manganese in P63/mmc, P = 10 GPa, initial space group P63/mmc by DFT (LDA) => volume 9.8 A^3/atom [experiment: Mn (I-43m) at ambient pressure: volume = 12.20 Å³/atom (diffraction)]
hexagonal tungsten mononitride in P-6m2 by PET-OMAD-S (machine-learned potential) => volume 10.1 A^3/atom [experiment: volume = 10.23 Å³/atom (diffraction)]
Ti3Nb3Ge2Si in P-62m by mBEEF => volume 16.0 A^3/atom
kesterite-type copper zinc germanium sulfide by DFT-PBEsol => volume 18.3 A^3/atom
SrPbW2S8 in I-4 by DFT-HSE06 => volume 26.2 A^3/atom
Ba2TiSnO6 in P4/mmm, uniaxial strain ε = +1.5% along [001] by rigid-ion Morse (force field) => volume 13.5 A^3/atom
BaHgGe in P63/mmc by SevenNet-0 (machine-learned potential) => volume 31.5 A^3/atom
Ba2HfGeO6 in P4/mmm by DFT (LDA) => volume 12.9 A^3/atom
RbMgAuTe2 in Cmme by DFT-PBEsol => volume 32.9 A^3/atom
ZrTaSTe3 in P3m1, +1.5% equibiaxial strain in (0001) by optB88-vdW => volume 27.4 A^3/atom
C4H6N4O3Se2 in P-1, -0.8% equibiaxial strain in (100) by r2SCAN+D3(BJ) => volume 11.0 A^3/atom
ScCo2 in Fd-3m by DFT-r2SCAN (remark: doubtful) => volume 13.6 A^3/atom [experiment: volume = 13.63 Å³/atom (diffraction)]
tetraphosphorus nonasulfide in P21/c, uniaxial strain ε = -2% along [100] by HSE06+D3(BJ) => volume 23.5 A^3/atom [experiment: unstrained P4S9 (P21/c): volume = 25.03 Å³/atom (diffraction)]
Au2In in C2/m by DFT-r2SCAN => volume 19.5 A^3/atom
Y3PdIn5 in P-62m, uniaxial strain ε = +1.5% along [1-100] by DFT-HSE06 => volume 24.2 A^3/atom
GaAlN2 in P-3m1 by SCAN+rVV10 => volume 10.4 A^3/atom
TiRuPt2Si5 in P3m1, -0.75% uniaxial strain along [0001] by DFT-PBEsol => volume 15.8 A^3/atom
C6H8P2 in P21/c by HSE06+D3 => volume 10.4 A^3/atom
WMg6 in Fm-3m by DFT-r2SCAN => volume 21.8 A^3/atom
wurtzite InN in P63mc, +0.75% biaxial strain in the (0001) plane by SCAN => volume 15.7 A^3/atom [experiment: unstrained InN (P63mc): volume = 15.39 Å³/atom (diffraction)]
Ta7Mo in I4/mmm, +1.5% equibiaxial strain in (001) by PET-OMat-S (machine-learned potential) => volume 18.1 A^3/atom
Co6Sn5Al in Cmmm, +3.6% equibiaxial strain in (010) by MACE-MPA-0 (machine-learned potential) => volume 15.0 A^3/atom
monoclinic Ba2BiTaO6 by PET-MAD-S 1.6 (machine-learned potential) => volume 15.7 A^3/atom
scandium bismuthide in P213 by PET-OMAD-S (machine-learned potential) => volume 24.6 A^3/atom